Simulation summary

| compound | space group | system | functional | remark | result | experiment |
|---|---|---|---|---|---|---|
| C40 TaSi2 | - | Ga_Si defect, 16.7% Ga-doped | WC | - | density of states within about 0.4 eV of the Fermi energy 0.250 states/eV per atom | - |
| ordered AlSe0.5S0.5 | P63mc | freestanding sheet, 3-layer slab | PBE+D3(BJ) | - | average nearest-neighbor distance 2.382 Å; vertical height h between the lowest and highest atoms 20.85 Å; average interlayer spacing 8.014 Å | - |
| InGa6As2Sb5 | R3m | As_i^0 defect, 42 atoms per supercell | r2SCAN | - | maximum displacement of a host atom from its unrelaxed position 1.537 Å | - |
| YScInN3 | Imm2 | Ti substituting for In, 1 in 9 | vdW-DF-C09 | doubtful: it includes the strain energy of another functional's geometry | substitution energy E_sub -3.52 eV | - |
| W2B (tungsten boride) | I4/mcm | H_i^0 defect, 24 atoms per supercell | PBEsol | - | density of states within about 0.4 eV of the Fermi energy 0.518 states/eV per atom | - |
| Bi3SbSe3Te3 | Pm | freestanding sheet, 2-layer slab | HSE06 | - | electron affinity 4.67 eV | - |
| AgAuAs2O6 | C2/c | - | PBE | - | highest Γ-point phonon frequency of the simulation cell 918.2 cm-1 | - |
| ordered Ga0.5Al1.5O3 | Cm | - | PBE0@PBE | - | calculated largest energy gap near the Fermi level 6.466 eV; calculated E_gap (HOMO-LUMO) 6.466 eV | Ga0.5Al1.5O3 (alloy, R-3c): band gap 7.88 eV (film, XPS energy-loss onset) |